Computed values

With rSCAN, we obtain for B2 TiRu (Pm-3m) (remark: doubtful) a mean Fermi velocity ⟨vF⟩ of 6.676 10⁵ m/s.

In the lab, MnTe (P63/mmc) shows an ordered moment of 5 μB (NiAs type, for Mn). With GGA-PBEsol, we obtain for hexagonal manganese telluride (MnTe) (P6₃/mmc, #194) a mean Fermi velocity ⟨vF⟩ of 3.315 10⁵ m/s and a maximum spin magnetic moment on a single atom of 3.743 μB.

Calculations on orthorhombic MoAl (Cmmm, #65) (+3% uniaxial strain along [100]) with DFT-LDA (remark: doubtful) yield a mean Fermi velocity ⟨vF⟩ of 5.951 10⁵ m/s.

Calculations on hexagonal mercury (Hg) (P6/mmm, #191) with PBE+D3 yield a mean Fermi velocity ⟨vF⟩ of 10.30 10⁵ m/s.

With DFT-LDA, we obtain for cubic thorium disilicide (ThSi₂) (Fm3̄m, #225) (remark: doubtful) a mean Fermi velocity ⟨vF⟩ of 6.900 10⁵ m/s.

With DFT-LDA, we obtain for cubic ScRh (Pm3̄m, #221) (on the lattice of YRh) (remark: doubtful) a mean Fermi velocity ⟨vF⟩ of 4.564 10⁵ m/s.

Calculations on cubic Li₂InHg (Fm3̄m, #225) (at 2 GPa) with GGA-PBEsol (remark: doubtful) yield a mean Fermi velocity ⟨vF⟩ of 12.97 10⁵ m/s.

Experiment gives CoFe0.5Al0.5 (Pm-3m) an ordered moment of 2.68 μB (film, 10 nm, for Fe, 300 K, XMCD sum rules). With GGA-PBE, we obtain for full-Heusler Co₂FeAl a mean Fermi velocity ⟨vF⟩ of 6.377 10⁵ m/s and a maximum spin magnetic moment on a single atom of 2.742 μB.

Calculations on AlPN2 (P-6m2) with r2SCAN+rVV10 (remark: doubtful) yield a mean Fermi velocity ⟨vF⟩ of 5.037 10⁵ m/s.

With DFT-LDA, we obtain for tetragonal Mg₂PdZn (P4/mmm, #123) (-1% uniaxial strain along [110]) (remark: doubtful) a mean Fermi velocity ⟨vF⟩ of 9.519 10⁵ m/s.

With GGA-PBE, we obtain for hcp rhenium (P6₃/mmc, #194) (remark: doubtful) a mean Fermi velocity ⟨vF⟩ of 5.168 10⁵ m/s.

Calculations on orthorhombic MoAg (Cmmm, #65) with DFT-LDA (remark: doubtful) yield a mean Fermi velocity ⟨vF⟩ of 5.055 10⁵ m/s.